First-principles data

- A7 P in No. 166, -3% (0001) biaxial strain: MS-B86bl density of states N(E) averaged over approximately E$_{F}$ ± 0.2 eV 0.189 states/eV per atom, average Fermi velocity 7.661 10⁵ m/s
- SmLuSi in No. 139: r²SCAN total magnetic moment per atom 2.03 μ_B/atom
- Sc$_{2}$Nb$_{2}$O$_{7}$ in No. 227: MACE-MPA-0 (machine-learned potential) VRH shear modulus G 66.64 GPa, polycrystalline Young's modulus (Hill) 179.2 GPa, c$_{11}$ 369.9 GPa, c$_{12}$ 103.2 GPa, c$_{44}$ 40.22 GPa, VRH Poisson's ratio 0.345
- KAu$_{2}$As in No. 63: PET-MAD-S 1.6+D3(BJ) (machine-learned potential) VRH shear modulus G 9.13 GPa, polycrystalline Young's modulus (Hill) 24.82 GPa, VRH Poisson's ratio 0.359, polycrystalline longitudinal sound velocity 2.344 km s⁻¹, speed of sound (shear waves, polycrystal) 1.097 km s⁻¹, elastic-constant Debye temperature T$_{D}$ 121.4 K
- MnPt$_{5}$Sb in No. 123, using the MnCu$_{5}$Sb cell parameters: PBEsol+DMFT largest screened d-shell local moment in the paramagnetic phase 3.582 μB, largest instantaneous d-shell moment m$_{inst}$ 3.741 μB
- Sb2InSn in P4/mmm: GGA-PBEsol calculated energy gap 0.00 eV
- Co$_{5}$Al$_{6}$ in No. 71: rev-vdW-DF2 calculated energy gap 0.00 eV
- Mg$_{2}$NiCd in No. 225, using the Mg$_{2}$NiCu cell parameters: GGA-PBEsol density of states N(E) averaged over approximately E$_{F}$ ± 0.2 eV 0.345 states/eV per atom, average Fermi velocity 9.137 10⁵ m/s, c$_{11}$ 152.0 GPa, c$_{12}$ 129.3 GPa, c$_{44}$ 82.54 GPa, largest atomic spin magnetic moment 0.000 μB
- CrSn$_{2}$ in No. 140: SevenNet-0 (machine-learned potential) Γ-point frequency of the computational cell's topmost phonon branch 188.6 cm^-1
- OsPt$_{4}$Ni$_{3}$ in No. 139: r²SCAN cell volume per atom 13.5 Å3/atom
- LaCdIn$_{2}$Al$_{4}$ in No. 123, [110] axis strained uniaxially by -1.5%: GGA-PBEsol density of states N(E) averaged over approximately E$_{F}$ ± 0.2 eV 0.352 states/eV per atom, energy relative to the unstrained structure 0.740 meV per atom, σ (uniaxial, tension positive) -0.726 GPa
- Ca$_{2}$Au$_{2}$Cu$_{3}$ in No. 12: PET-MAD-S 1.6 (machine-learned potential) bulk modulus 72 GPa
- Au$_{4}$Cu$_{3}$In in No. 139, [100] axis strained uniaxially by +1.6%: r²SCAN (remark: doubtful) energy relative to the unstrained structure -0.277 meV per atom
- A15 Mo$_{3}$Ge, external pressure of 3 GPa: LDA density of states N(E) averaged over approximately E$_{F}$ ± 0.2 eV 0.508 states/eV per atom
- V$_{3}$Nb$_{3}$Ge$_{2}$Si in No. 189, external pressure of 10 GPa: r²SCAN density of states N(E) averaged over approximately E$_{F}$ ± 0.2 eV 0.339 states/eV per atom, spin polarisation of the electronic states near the Fermi level -29.46 %, largest atomic spin magnetic moment 1.300 μB
- In$_{5}$GaSe$_{8}$ in No. 82, using the In$_{5}$GaS$_{8}$ cell parameters: WC density of states N(E) averaged over approximately E$_{F}$ ± 0.4 eV 0.206 states/eV per atom
- NiGaSe2 in Amm2: BLYP calculated energy gap 0.00 eV
- KCN in No. 160, external pressure of 20 GPa: TPSS effective mass of electrons 0.65 m_0
- LiAs$_{3}$O$_{8}$ in No. 12: AM05 calculated lowest direct band-gap energy E$_{dir}$ 1.553 eV
- zircon ScVO$_{4}$, [001] axis strained uniaxially by -1.2%: GGA-PBEsol median optical excitation energy 6.360 eV, energy relative to the unstrained structure 1.399 meV per atom, σ (uniaxial, tension positive) -3.071 GPa
- C$_{3}$H$_{5}$N$_{5}$ in No. 14, external pressure of 1 GPa: PET-OMat-S+D3(BJ) (machine-learned potential) softest optical mode frequency at q = 0 (negative if unstable) 50.88 cm^-1
- Ga$_{8}$Bi$_{4}$As$_{3}$Sb in No. 156: LDA cell volume per atom 27.0 Å3/atom
- DyNi2Pb in Fm-3m: TM cell volume per atom 16.9 Å3/atom
- FeWP2 in P63/mmc: HSE03 calculated energy gap 0.00 eV
- SnSi$_{4}$CGe$_{4}$ in No. 119, +2.25% [110]/[001] shear strain: GFN1-xTB (tight binding) density of states N(E) averaged over approximately E$_{F}$ ± 0.2 eV 0.049 states/eV per atom, energy relative to the unstrained structure 1.298 meV per atom, tangential stress 0.862 GPa
- W$_{4}$S$_{7}$Te in No. 156: GFN1-xTB (tight binding) (remark: doubtful) direction-averaged hole mass m$_{h}$ (harmonic mean) 0.954 m_0
- C8H26Ga2N4 in P-1: rVV10 calculated lowest direct band-gap energy E$_{dir}$ 3.386 eV
- CoAl$_{2}$SeO$_{8}$ in No. 65, using the CoAl$_{2}$TeO$_{8}$ cell parameters: HSE calculated energy gap 1.77 eV
- Nb$_{2}$GaC MAX phase, [0001] axis strained uniaxially by +0.5%: BEEF-vdW density of states N(E) averaged over approximately E$_{F}$ ± 0.2 eV 0.447 states/eV per atom, energy relative to the unstrained structure 0.220 meV per atom, σ (uniaxial, tension positive) 0.969 GPa
- L12 Fe3Pt in Pm-3m: OFR2 total magnetic moment per atom 2.16 μ_B/atom [experimental value: saturation moment per atom = 2.15 μB]
- β-NaFeO2-type MgSiN$_{2}$: PET-OMat-S (machine-learned potential) cell volume per atom 10.9 Å3/atom
- Mg2TaO3 in P-3m1: GGA-PBEsol cell volume per atom 9.7 Å3/atom